1. Cu2PbTe3 (Imm2), at 2 GPa: r2SCAN bulk modulus 56 GPa
2. monoclinic MnIr4 (C2/m), P = 4 GPa: vdW-DF-C09 net moment 0.00 μB/atom
3. cotunnite HfO2 (Pnma), +2% uniaxial strain along [010]: r2SCAN longest distance from Hf to its first shell of neighbours 2.583 Å, mean transverse strain -0.463 %
4. BaMg2Ge2 (I4/mmm): PBEsol lattice constant a 4.623 Å, lattice constant c 11.32 Å, density 4.548 g/cm³, mean distance to the nearest neighbour 2.851 Å; vs expt.: a = 4.67, c = 11.33 Å (diffraction)
5. trigonal Sn2Ta2S7Se (P3m1): rVV10 density of states within about 0.4 eV of the Fermi level 0.349 states/eV per atom, shear modulus (Hill average) 24.04 GPa, Young's modulus (Hill average) 60.39 GPa, elastic constant C11 129.5 GPa, elastic constant C12 36.10 GPa, elastic constant C13 14.84 GPa
6. CsCl-type SrO, P = 5 GPa: PBEsol mean electron mass 0.47 m_e; vs expt.: SrO (Fm-3m) at ambient pressure: electron mass 0.77 m_e (polaron, Hall mobility)
7. orthorhombic AlIn4PAs4 (Imm2): SevenNet-0 (machine-learned potential) energy of formation -0.28 eV/atom
8. BaAg2As2 (I4/mmm): r2SCAN density of states within about 0.2 eV of the Fermi level 0.338 states/eV per atom